Calculated properties

According to PBEsol, the (100) surface of LiGaSSe in Pmn21 (7.8 Å film) has an electron affinity of 3.83 eV. Measurements on GeS (Pnma) find an electron affinity of 4.11 eV (photoemission ionisation energy minus band gap). At the r2SCAN+rVV10 level, a 2D slab of alpha-germanium(II) sulfide (2 layers) shows an electron affinity of 3.47 eV. According to MS2, a slab cut parallel to the (110) plane of indium(III) nitride (about 11 Å thick) has an electron affinity of 4.82 eV. At the r2SCAN+rVV10 level, the (110) surface of chalcopyrite BeSnAs₂ (7.9 Å film) shows an electron affinity of 4.52 eV. At the HSE06@PBE level, a 2D slab of tetragonal bismuthyl chloride (2 layers) shows an electron affinity of 4.54 eV. According to HSE06@PBE, the (100) surface of Pb₃CdTe₄ in C2/m (21.9 Å film) has an electron affinity of 3.42 eV. At the LDA level, the (11-20) surface of Sn2GeSeTe2 in P3m1 (8.5 Å film) shows an electron affinity of 4.06 eV. At the PBEsol level, the (001) surface of silver(I) perrhenate in I4₁/a (11.3 Å film) shows an electron affinity of 5.31 eV.